First-principles data

formula	symmetry	system	experimental value	functional	remark	result
Pb2ZrTiO6 (lead zirconate titanate 50/50)	P4mm, tetragonal	P4mm ordered phase, 67% dissimilar pairs	-	PET-OMAD-S (machine-learned potential)	-	cell volume per atom 13.5 Å^3/atom
ordered Cd0.25Zn0.75Se	Pm, monoclinic	-	-	MACE-MPA-0 (machine-learned potential)	-	E_form -0.69 eV per atom
LiAu2Sb2	I4/mmm	-	-	GGA-PBE	doubtful	unit-cell edge length c 11.97 Å
RuNiSi2	P4/mmm	-	-	PET-OMat-S (machine-learned potential)	-	E_form -0.43 eV per atom
MnAs (manganese monoarsenide)	Pnma, orthorhombic	-	MnAs (P63/mmc): formation enthalpy = -13.7 kcal/mol, or -0.297 eV/atom (298 K)	optB88-vdW	-	E_form -0.24 eV per atom
YTe (yttrium monotelluride)	P-6m2, hexagonal	biaxially strained by +2.25% in the (0001) plane	-	MACE-MPA-0 (machine-learned potential)	-	lowest optical-branch frequency at the BZ center (negative for an imaginary mode) 124.9 cm⁻¹
Ni2TiZn	Fm-3m, cubic	-	-	PET-OMat-S (machine-learned potential)	-	bulk modulus 158 GPa
ordered Sn0.3Ge0.3Si0.4	Imm2, orthorhombic	-	-	PBEsol+SOC	doubtful	density of states within about 0.2 eV of the Fermi energy 0.094 states/eV per atom
ordered In0.5Al0.5N	P3m1, trigonal	[1-100] axis strained uniaxially by +0.75%	-	GGA-PBEsol	doubtful	average electronic part of the relative permittivity 6.416; orientationally averaged refractive index in the long-wavelength limit 2.533
ordered Ta0.5Nb0.5N	P-6m2, hexagonal	+2% biaxial strain in (0001), no Poisson relaxation	-	LAK	-	density of states within about 0.2 eV of the Fermi energy 0.173 states/eV per atom; avg. Fermi velocity v_F 4.260 10⁵ m/s
TaGe	P63/mmc	-	-	SevenNet-0 (machine-learned potential)	-	cell volume per atom 22.5 Å^3/atom
InAgAu2Sn2	Immm	on the lattice of InCuAu2Sn2	-	DFT-LDA	-	density of states within about 0.2 eV of the Fermi energy 0.373 states/eV per atom
C2SiZr	R3m, rhombohedral	biaxially strained by +3.6% in the (0001) plane	-	GW (G₀W₀@PBE)	-	calculated bandgap 1.53 eV
ordered PtS0.5Se1.5	Pm, monoclinic	Pm ordered phase, 33% dissimilar pairs	-	r²SCAN+D3(BJ)	-	total-energy difference E − E(ordered P2/m) 2.544 meV per atom
rock salt zinc monoxide	Fm-3m, cubic	biaxially strained by +1% in the (001) plane	ZnO (P63mc): highest zone-centre phonon = 552 cm⁻¹ (the silent B1 mode, at 10 K, by inelastic neutron scattering, on a single crystal)	PET-MAD-S 1.6+D3(BJ) (machine-learned potential)	without LO-TO splitting	highest-frequency Γ mode without LO–TO splitting 307 cm⁻¹
HfSi4CGe4	R3m	-	-	GGA-PBEsol	-	cell volume per atom 18.8 Å^3/atom